{"formula": "Ti3ZnAl", "sg": "Cmcm", "xc": "HSE06", "computed band gap [eV]": 0.00}
{"formula": "TeSe2", "sg": "C2", "case": "sheet, 1 layer", "xc": "evGW0@r²SCAN", "computed band gap [eV]": 3.63}
{"formula": "Lu2SiGeO7", "sg": "Cm", "xc": "DD-RSH-CAM", "computed band gap [eV]": 8.02}
{"formula": "Nb3In", "sg": "Pm-3n", "xc": "PBEsol+DMFT", "computed band gap [eV]": 0.00, "observed": "band gap = 0 eV (a metal, no gap)"}
{"formula": "ScAuIn", "sg": "P63/mmc", "case": "(11-20) facet, 9.5 Å film", "xc": "HSE06", "computed band gap [eV]": 0.00}
{"formula": "Sr2Ca2Pt2Pd", "sg": "R3m", "xc": "HISS+SOC", "computed band gap [eV]": 0.00}
{"formula": "CuClI", "sg": "C2/m", "xc": "r²SCAN+rVV10", "computed band gap [eV]": 0.00}
{"formula": "M-YTaO4", "sg": "C2/c", "xc": "HSE06", "computed band gap [eV]": 5.74, "observed": "optical gap = 5.0 eV (single crystal, absorption edge from Tauc plots of polarized transmittance)"}
{"formula": "FrNa2AsS4", "sg": "I-42m", "xc": "HISS", "computed band gap [eV]": 3.79}
{"formula": "MgGa2GeN4", "sg": "I-42m", "case": "(100) facet, 6.9 Å film", "xc": "r²SCAN+SOC", "remark": "doubtful: the gap is so narrow that the bands may be crossed or inverted", "computed band gap [eV]": 0.14}
{"formula": "diamond cubic Si", "sg": "Fd-3m", "case": "(311) surface, 13.1 Å film, hydrogen-capped", "xc": "HSE06", "computed band gap [eV]": 1.63, "observed": "bulk Si (crystalline, Fd-3m): band gap = 1.1 eV"}
{"formula": "Ba2AuS2Br", "sg": "R-3m", "xc": "evGW0@r²SCAN", "computed band gap [eV]": 4.04}
{"formula": "Rb2K2OBr2", "sg": "I4/mmm", "case": "(100) facet, 10.3 Å film", "xc": "r2SCAN", "computed band gap [eV]": 1.36}
{"formula": "Y5AuSe4", "sg": "I4/m", "case": "(100) facet, 9.0 Å film", "xc": "PBEsol", "computed band gap [eV]": 0.00}
{"formula": "MgTiZn2", "sg": "Fm-3m", "case": "(110) surface, 4.5 Å film", "xc": "HSE06", "computed band gap [eV]": 0.00}
{"formula": "LiSrZnF6", "sg": "P312", "case": "(11-20) facet, 10.3 Å film", "xc": "r²SCAN+D4+SOC", "computed band gap [eV]": 0.00}